Calculated properties

Formula, Symmetry, Case, observed, Theory, Remark, Result
SiGe3, R3m, -, -, HSE, -, calculated smallest valence-to-conduction band gap at the same k-point 1.049 eV
ZrSiN₂O, Cc, -, -, mBJ, -, electron effective mass m* 2.53 m0
Hf3S4Se2, Cm, +1% biaxial strain in the (010) plane, -, GGA-PBE, -, calculated bandgap 0.66 eV
NbNaS₂, P6₃/mmc, -2.25% (0001) biaxial strain, "unstrained NbNaS2 (P63/mmc): a = 3.366, c = 14.52 Å (diffraction)", GGA-PBE, -, lattice parameter a 3.346 angstrom; length of lattice vector c 14.36 angstrom; mass per unit volume 4.294 g cm⁻³; average nearest-neighbor distance 2.567 angstrom; smallest first-neighbour distance of sodium 2.793 angstrom; maximum distance from Na to its first-shell neighbors 2.793 angstrom
Ni₂MnO₃, P-3m1, -, -, LDA, doubtful: it includes the strain energy of another functional's geometry, formation energy per atom -0.92 eV per atom
HfZrSi2O8, Pmm2, -, -, GGA-PBEsol, -, formation energy per atom -2.77 eV per atom
InY₂N₃, I4/mmm, -, -, GGA-PBE, -, atomic volume 14.3 Å^3/atom
VTi₂TaO₈, Cm, -, -, PET-OMat-S+D3(BJ) (machine-learned potential), without LO-TO splitting, top zone-centre optical mode 874 cm^-1
LiAuPd₂, Fm-3m, -, -, LDA, -, atomic volume 14.4 Å^3/atom
MnCs₂O₂, Ibam, -, -, r²SCAN, -, total magnetic moment per atom 0.00 μB per atom
ordered FeGe₀.₅Si₀.₅, P-6m2, "+3% biaxial strain in (0001), no Poisson relaxation", -, GGA-PBEsol, -, average nearest-neighbor distance 2.407 angstrom; smallest first-neighbour distance of germanium 2.431 angstrom; maximum distance from Ge to its first-shell neighbors 2.507 angstrom
B2 ZnMn, Pm-3m, -, -, SevenNet-0 (machine-learned potential), not the ground state, arithmetic mean of the Voigt and Reuss shear moduli 21.12 GPa; polycrystalline Young's modulus (Hill) 57.83 GPa; C11 85.74 GPa; C12 67.29 GPa; C44 36.42 GPa; Voigt-Reuss-Hill Poisson ratio ν_VRH 0.369